First-principles data

MoSeTe in P3m1, #156 | PBE+D3(BJ) | formation energy -0.45 eV per atom
TaS2, sheet, -1% biaxial strain in its plane | DFT-PBE | work function 5.01 eV
Ru3Si in Fm-3m, #225 | DFT-PBEsol | formation energy 0.03 eV per atom
Ge2CO6 in C2 | DFT-PBEsol | mean distance from the Ge site to its 4 nearest neighbours 1.758 Å
RuIrGe in P4/nmm | SevenNet-l3i5 (machine-learned potential) (remark: doubtful: it relaxed to a cell whose proportions differ from the given one's by over 8%) | formation energy -0.05 eV per atom
GeSiO4 in P3, P3 order with 62% unlike pairs | SevenNet-0 (machine-learned potential) | energy relative to the P321 order 4.443 meV/atom
Al3N5Y2 in Immm, #71 | PET-MAD-S 1.6 (machine-learned potential) | formation energy -1.35 eV per atom
AlInPSb in R3m, #160 | DFT-PBEsol | lowest optical phonon at the zone centre (negative if imaginary) 49.34 cm⁻¹
hcp magnesium in P63/mmc, #194 | EAM (force field) | elastic constant C44 13.82 GPa | Poisson's ratio (Hill average) 0.310 | longitudinal speed of sound in a polycrystal 5.666 km/s | transverse speed of sound in a polycrystal 2.971 km/s | elastic Debye temperature 347.4 K [lab value: C44 16.4 GPa (experimental value quoted from the AIP Handbook), Poisson's ratio 0.291, longitudinal speed of sound 5.77 km/s (drawn, annealed), transverse speed of sound 3.15 km/s, Debye temperature 400 K (calorimetric, low-temperature limit)]
RhRu11 in Pmm2, #25 | SevenNet-l3i5 (machine-learned potential) (remark: without LO-TO splitting) | highest zone-center phonon frequency 236 cm⁻¹
hexagonal potassium antimonide, ε_biax = +1% in the (0001) plane | HSE06@PBE | calculated smallest direct gap 0.958 eV [lab value: K3Sb (hexagonal, Na3As type, P63/mmc): band gap 1.1 eV (n-type)]
HfO6Sr2Ti in Amm2, #38, +2.4% shear, axes [001] and [100] | DFT-PBE (remark: doubtful) | mean electron effective mass 2.89 electron masses
ordered Hf0.5Ti0.5O2 in Pmmm, #47, ε_biax = +2% in the (001) plane | DFT (r2SCAN) | longest distance from Ti to its first shell of neighbours 2.036 Å | strain normal to the (001) plane -0.750 %
zirconium germanate in Pmn21, #31, ε_biax = +3% in the (100) plane | AM05 | mean electron effective mass 0.35 electron masses
lead bromide iodide in P4/nmm, #129 | DFT-PBE | formation energy -0.82 eV per atom
Li2O6TiW in R3, #146, uniaxial [0001] strain of -1.5% | PBEsol+U | calculated smallest direct gap 2.975 eV
Al2SnZr in Pmm2, #25, uniaxial [100] strain of +1% | PET-OMat-S (machine-learned potential) | volume 20.5 Å³ per atom
Ca3MnO4 in C2/m, #12, (010) in-plane biaxial strain of +1%, no out-of-plane cell relaxation | PET-OMat-S+D3(BJ) (machine-learned potential) | energy relative to the unstrained cell 2.182 meV/atom | mean in-plane stress, positive in tension 2.601 GPa
BNbC2 in P63mc | DFT-PBEsol | density 5.280 g/cm³ | mean distance to the nearest neighbour 1.761 Å | lattice constant a 3.064 Å | lattice constant c 9.883 Å | mean distance from the Nb site to its 4 nearest neighbours 2.027 Å
Sr2ZrRuO6 in I4/m | PW91 (remark: doubtful: it includes the strain energy of another functional's geometry) | formation energy -2.66 eV per atom
GaAlAsSb in P3m1, -2% biaxial strain in the (0001) plane | DFT (LDA) | mean electron effective mass 0.29 electron masses
CsCl-type CoGa, uniaxial [110] strain of -3.6% | PET-OMAD-S (machine-learned potential) | energy relative to the unstrained cell 4.187 meV/atom | uniaxial stress, positive in tension -3.413 GPa
tantalum carbide in P63mc, #186, P63mc starting geometry (form 2) | DFT-PBEsol | density of states within about 0.2 eV of the Fermi level 0.354 states/eV per atom | energy relative to the P3m1 structure -2.81 meV/atom
ordered Ta0.75Nb0.25C in P-6m2, #187 | MACE-MPA-0 (machine-learned potential) | volume 13.1 Å³ per atom
Hf2ZrNiSi4 in Pm, +2% uniaxial strain along [010] | DFT (r2SCAN) | lattice constant a 5.097 Å | lattice constant b 3.828 Å | lattice constant c 6.778 Å | density 7.905 g/cm³ | mean distance to the nearest neighbour 2.487 Å | shortest distance from Si to its first shell of neighbours 2.289 Å
HfLaNaO6Sn in I-4, #82 | MS2 (remark: doubtful) | hole mass (harmonic mean over directions) 1.724 m_e
C2HfN2Ti3 in Pmm2, #25 | GFN1-xTB (tight binding) | shear modulus (Hill average) 120.3 GPa | Young's modulus (Hill average) 305.3 GPa | Poisson's ratio (Hill average) 0.269 | longitudinal speed of sound in a polycrystal 6.969 km/s | transverse speed of sound in a polycrystal 3.921 km/s | elastic Debye temperature 604.4 K
La2TiAlSe6 in P4/mmm | DFT-PBEsol | volume 23.4 Å³ per atom
B1 zirconium nitride, uniaxial [001] strain of -0.8% | DFT-PBE (remark: without LO-TO splitting) | highest zone-center phonon frequency 498 cm⁻¹
Cd4Hg2SeTe5 in P3m1, #156, (0001) in-plane biaxial strain of +2.4%, no out-of-plane cell relaxation | DFT-PBEsol (remark: doubtful) | energy relative to the unstrained cell 10.60 meV/atom
ordered Hg0.25Zn0.75S in P3m1, #156 | PW91 | calculated smallest direct gap 0.769 eV
L10 PtZn in P4/mmm | PET-OMat-S (machine-learned potential) | formation energy -0.57 eV per atom